First-principles data

Cu$_3$MnF$_6$ (space group R-3) | PBE+U | cell length a: 9.456 Å | c: 10.15 Å
Zr$_2$PdNi (space group P4/mmm) | PBEsol | density of electronic states g(E) within roughly 0.2 eV on either side of the Fermi level: 1.187 states/eV per atom | Fermi velocity averaged over the Fermi surface: 3.514 10⁵ m/s | G$_{Hill}$: 13.58 GPa | modulus of elasticity (Hill average): 39.55 GPa | elastic stiffness coefficient c$_{11}$: 155.9 GPa | elastic stiffness coefficient c$_{12}$: 145.9 GPa
Ta3V7C6 (space group P-62m) | PBEsol | calculated band-gap energy: 0.00 eV
HgInAlTe$_4$ (space group I-4), uniaxially strained by +1.2% along [110] | PBE+D3 | calculated band-gap energy: 1.15 eV
CoPtSi$_4$ (space group P4/mmm) | PBE | cell volume per atom: 14.5 A^3/atom
HgMnSe$_2$ (space group P3m1) | r2SCAN (remark: doubtful: so small a gap may close between the k-points) | calculated band-gap energy: 0.03 eV
AgLiCu2Te2 (space group P-3m1), on the lattice of NaLiCu2Te2 | PBE | density of electronic states g(E) within roughly 0.2 eV on either side of the Fermi level: 0.110 states/eV per atom
Zr$_7$Nb$_2$ (space group P-6m2) | optB86b-vdW (remark: doubtful: it includes the strain energy of another functional's geometry) | ΔE$_f$: 0.08 eV/atom
As2Sb2SeTe5 (space group Pm) | PBE | cell volume per atom: 31.1 A^3/atom
CoNi2Si6 (space group P-3m1), +1% biaxial strain in the (0001) plane | PBE | cell length a: 3.858 Å | c: 9.290 Å | volumetric mass density: 4.781 g/cm3 | mean distance to the closest neighbouring atom: 2.323 Å | minimum first-shell coordination distance d$_{min}$ of Si: 2.285 Å | distance from Si to its farthest first-shell neighbor: 2.725 Å
In$_2$GeSiO$_7$ (space group Cm) | PBEsol (remark: doubtful) | hole conductivity effective mass (directional harmonic mean): 2.304 mₑ
CdI2-type HfSe$_2$, biaxially strained by -1% in the (0001) plane | PBE0 | calculated E$_g$^dir: 2.726 eV [experimental value: unstrained HfSe2 (1T, P-3m1): smallest direct gap 2.02 eV (reflectivity)]
Al$_3$PAs$_2$ (space group Imm2) | B3LYP | calculated E$_g$^dir: 2.952 eV
Fe$_2$Ni (space group I4/mmm) | r2SCAN (remark: doubtful: it includes the strain energy of another functional's geometry) | ΔE$_f$: -0.03 eV/atom
HfVSe$_4$ (space group C2/m) | r2SCAN+rVV10 | net spin moment: 0.19 μB/atom
CdCo$_3$O$_4$ (space group Pm-3m) | PBEsol (remark: not the ground state) | net spin moment: 1.11 μB/atom